Calculated properties

PBEsol gives Hf2ZrTi2N5 (No. 139) (-1.5% isotropic strain within the (001) plane) a lattice constant a of 3.075 Å, a lattice constant c of 22.20 Å, a density of 9.718 g/cm³, a mean distance to the nearest neighbour of 2.162 Å, a shortest distance from N to its first shell of neighbours of 2.143 Å and a longest distance from N to its first shell of neighbours of 2.316 Å. PBE gives TiSi2O6 (No. 5) (external pressure of 7.5 GPa) a lattice constant a of 8.798 Å, a lattice constant b of 4.645 Å, a lattice constant c of 5.415 Å, a density of 3.002 g/cm³, a mean distance to the nearest neighbour of 1.643 Å and a shortest distance from O to its first shell of neighbours of 1.617 Å. PBEsol gives O3-NaRhO2 (No. 166) (-1.5% isotropic strain within the (0001) plane) a lattice constant a of 3.075 Å, a lattice constant c of 15.45 Å, a density of 6.218 g/cm³, a mean distance to the nearest neighbour of 2.127 Å, a shortest distance from Na to its first shell of neighbours of 2.356 Å and a longest distance from Na to its first shell of neighbours of 2.356 Å. In experiments on unstrained NaRhO2 (R-3m), a = 3.097, c = 15.527 Å (diffraction). PBEsol gives Cs2LiBiBr6 (No. 225) (uniaxial [111] strain of -0.5%) a lattice constant a of 11.05 Å, a density of 4.736 g/cm³, a mean distance to the nearest neighbour of 2.946 Å, a shortest distance from Cs to its first shell of neighbours of 3.896 Å, a longest distance from Cs to its first shell of neighbours of 3.915 Å and a mean transverse strain of 0.144 %.